hexagonal Sr2CuZn2Sb3 [No. 194], neutral Zn antisite on the Cu site (ZnCu), pure-element reservoirs, 48-atom supercell
functional: r²SCAN+rVV10
formation energy E_f: 0.41 eV

tetragonal BaIr2As2 [No. 139], (100) surface plane, 6.1 Å thick
functional: r²SCAN+rVV10+SOC
WF: 3.95 eV

Rh [R-3m], (0001) surface, 13.1 Å film
functional: HSE
remark: doubtful: it includes the strain energy of another functional's geometry
surface energy σ: 2.00 J/m2

monoclinic Ca3Ni2Ga4 [No. 12], (010) surface plane, 6.4 Å thick
functional: GGA-PBEsol
WF: 3.54 eV

orthorhombic yttrium indate, (100) surface plane, 11.6 Å thick
functional: r²SCAN+rVV10
EA: 3.66 eV

monoclinic InAl2Sb3 [No. 6], neutral Sb antisite on the In site (SbIn) (site 2 of 2), calculated in a cell of 48 atoms
functional: GW (G₀W₀@r²SCAN)
calculated energy separation between the highest filled and lowest empty states: 0.562 eV

tetragonal Mg3AuZn2 [No. 123]
functional: r²SCAN
density of states within about 0.4 eV of the Fermi energy: 0.270 states/eV per atom

tetragonal BaCuAs [No. 109], (100) surface plane, 4.4 Å thick
functional: GGA-PBEsol
EA: 1.46 eV

tetragonal W3MoCr2 [No. 123], (101) surface plane, 11.6 Å thick
functional: GGA-PBEsol
density of states within about 0.2 eV of the Fermi energy: 0.925 states/eV per atom

Be7FeCu8 [Cmmm], middle pair
functional: HISS
density of states within about 0.4 eV of the Fermi energy: 0.207 states/eV per atom
spin polarization near E_F: -2.72 %
total magnetization of the cell: 6.407 Bohr magnetons
highest spin moment of any atom: 3.317 Bohr magnetons

tetragonal PdAuIn4 [No. 123]
functional: PET-OMat-S (machine-learned potential)
remark: without LO-TO splitting
ω_max(Γ): 155 1/cm

tetragonal ScCoAl5 [No. 123]
functional: LDA
density of states within about 0.4 eV of the Fermi energy: 0.334 states/eV per atom

orthorhombic Sc5Bi [No. 65], (010) surface plane, 20.9 Å thick
functional: HSE
density of states within about 0.2 eV of the Fermi energy: 1.323 states/eV per atom

orthorhombic TiNiCu4Al2 [No. 47], Ge-for-Al substitution (GeAl) (next to 2 Al, 8 Cu and 2 Ti), 25% Ge-doped, +1% (010) epitaxial strain ({100} in tetragonal indexing)
functional: MS-B86bl
density of states within about 0.4 eV of the Fermi energy: 0.547 states/eV per atom

monoclinic AgTeI [No. 12], (010) surface plane, 10.5 Å thick
functional: HISS+SOC
WF: 5.87 eV

rhombohedral YSc2Pd4Zn [No. 166], La-for-Y substitution (LaY), 1 in every 4 substituted
functional: HSE
remark: doubtful: it includes the strain energy of another functional's geometry
substitution energy E_sub: 0.48 eV

orthorhombic BaIr2Sn2 [No. 70], (010) surface plane, 11.5 Å thick
functional: GGA-PBEsol
calculated bandgap energy: 0.00 eV

monoclinic NaAgF2 [No. 12], (100) surface plane, 5.4 Å thick
functional: GGA-PBEsol
E_vac − E_VBM: 5.79 eV

orthorhombic BSe (boron monoselenide) [No. 42]
functional: v2-sregTM
hole effective mass m_h* harmonically averaged over directions: 0.725 mₑ

LaGaSe2 [Pm], Te substituting for Se (next to 1 Ga), 4.17% Te
functional: M08-HX
remark: doubtful: differences from other cells or methods may come from unequal k-meshes, smearings or other settings
calculated largest gap near E_F: 3.117 eV
calculated energy separation between the highest filled and lowest empty states: 3.117 eV

monoclinic TiS3 (titanium trisulphide) [No. 11], Co-for-Ti substitution (CoTi), with 25% cobalt
functional: HSE
calculated largest gap near E_F: 0.676 eV
calculated energy separation between the highest filled and lowest empty states: 0.676 eV
total magnetization of the cell: 1 Bohr magnetons
highest spin moment of any atom: 1.501 Bohr magnetons
experiment: undoped TiS3 (P21/m): band gap = 1.07 eV (optical absorption)

tetragonal Y2ScZn [No. 99], (110) surface plane, 9.7 Å thick
functional: HISS
WF: 3.06 eV

Co4NiSi5 [P4/m]
functional: GGA-PBEsol
density of states within about 0.4 eV of the Fermi energy: 0.571 states/eV per atom
spin polarization near E_F: -3.26 %
highest spin moment of any atom: 0.132 Bohr magnetons

rhombohedral Co2AgAl4 [No. 166], (11-20) surface plane, 5.6 Å thick
functional: GGA-PBEsol
surface energy σ: 1.65 J/m2

monoclinic Fe2Zr3Si4 [No. 12], (010) surface plane, 7.8 Å thick
functional: r²SCAN
net magnetic moment μ: 0.45 Bohr magnetons per atom

tetragonal MoPt2Cu [No. 123], (110) surface plane, 7.8 Å thick
functional: HISS
remark: doubtful: it includes the strain energy of another functional's geometry
surface energy σ: 2.56 J/m2

orthorhombic Ca2Pt2Cd [No. 71], (010) surface plane, 8.7 Å thick
functional: HSE
remark: doubtful
WF: 3.27 eV

orthorhombic Bi2S2Se [No. 71], (100) surface plane, 12.2 Å thick
functional: GGA-PBEsol
remark: doubtful: the cells may differ in a second way, such as a distortion that only some of them made, so their differences needn't come from the stated change
surface energy σ: 0.35 J/m2

monoclinic In4Ga4As7Sb [No. 6], Pb-for-In substitution (PbIn) (site 4 of 4), 1 in every 8 substituted
functional: r²SCAN
a-axis lattice constant: 7.304 Å
b-axis lattice constant: 4.214 Å
c-axis lattice parameter: 13.90 Å
⟨d⟩ from the doped site to its 4 NNs: 2.762 Å
change in average atomic volume: 1.359 %

BaSnNb2O8 [C2/m], (100) surface, 13.5 Å film
functional: HSE03
remark: doubtful: it includes the strain energy of another functional's geometry
surface energy σ: 1.68 J/m2

monoclinic MoPAs [No. 12]
functional: PET-OMat-S (machine-learned potential)
G_Hill: 78.75 GPa
polycrystalline Young's modulus (Hill): 200.5 GPa
ν_H: 0.273
isotropic aggregate V_P: 5.975 km s⁻¹
polycrystalline transverse sound velocity: 3.340 km s⁻¹
elastic Debye temperature θ_D: 440.9 K

orthorhombic RbLiCl2 [No. 63], (100) surface plane, 8.2 Å thick
functional: HSE
E_vac − E_VBM: 7.35 eV